First-principles data

Q: What does DFT-PBE give for δ3-MoN?
A: The near-Fermi-level density of states (DOS, window half-width ≈ 0.4 eV) is 0.389 states/eV per atom.

Q: What does SevenNet-0 (machine-learned potential) give for SnSi$_7$C$_8$ (Pm, #6) (+4.5% [010]/[100] shear strain)?
A: The E$_{strain}$ is 7.651 meV per atom and the shear stress component is 4.875 GPa.

Q: What does GW (G₀W₀@PBE) give for vacancy-ordered double perovskite Cs$_2$SnCl$_6$ (uniaxial strain ε = +2.4% along [001])?
A: The calculated E$_g$^dir is 5.118 eV.
As measured, unstrained Cs2SnCl6 (cubic vacancy-ordered perovskite, Fm-3m) has an optical gap of 4.4 eV (powder, optical absorption).

Q: What does r²SCAN+D3(BJ) give for InGaNSb (R3m, #160) (+2% equibiaxial strain in (0001), other strain components zero)?
A: The near-Fermi-level density of states (DOS, window half-width ≈ 0.2 eV) is 0.154 states/eV per atom.

Q: What does DFT-PBE give for GaSc5N6 (Cm)?
A: The electron effective mass m* is 0.53 m0.

Q: What does PBE+D3(BJ) give for WMoSe$_2$Te$_2$ (P3m1, #156)?
A: The electron effective mass m* is 0.46 m0.

Task: estimate the DFT-PBE result for a two-dimensional (2D) nanosheet of GaHO$_2$ (at the lattice parameters of AuHO$_2$).
Answer: distance between the outermost atomic planes 0.833 Å and average distance from the Ga site to its 4 nearest neighbors 1.961 Å

Task: estimate the MACE-MPA-0 (machine-learned potential) result for Al$_4$ZrC$_4$ (P-3m1, #164) (at 12 GPa).
Answer: cell volume per atom 11.3 Å3/atom

Task: estimate the DFT-PBE result for In$_2$PAs (P3m1, #156).
Answer: C$_{44}$ 22.75 GPa, Poisson's ratio ν$_H$ in the Hill approximation 0.282, theoretical Vickers hardness (H$_v$, empirical model) 4.096 GPa, longitudinal sound velocity v$_l$ (polycrystalline) 4.256 km s⁻¹, polycrystalline transverse sound velocity 2.346 km s⁻¹ and Debye temperature from elastic constants 255.5 K

Task: estimate the DFT-PBE result for Li2TaNbO6 (R3) (+1% uniaxial strain along [0001]).
Answer: calculated E$_g$^dir 3.538 eV

Task: estimate the PET-MAD-S 1.6 (machine-learned potential) result for Al$_5$P$_3$As$_2$ (I-4m2, #119).
Answer: cell volume per atom 21.5 Å3/atom

Task: estimate the DFT-PBE result for zinc-blende TaC.
Answer: near-Fermi-level density of states (DOS, window half-width ≈ 0.2 eV) 0.365 states/eV per atom, average electron speed at the Fermi level 6.839 10⁵ m/s, G$_{Hill}$ 80.24 GPa, Hill-averaged Young's modulus 215.0 GPa, C$_{11}$ 321.8 GPa and C$_{12}$ 174.5 GPa
Experimentally, TaC (B1, Fm-3m) has a shear modulus of 220 GPa (300 K). Experimentally, TaC (face-centered cubic, Fm-3m) has a Young's modulus of 537 GPa.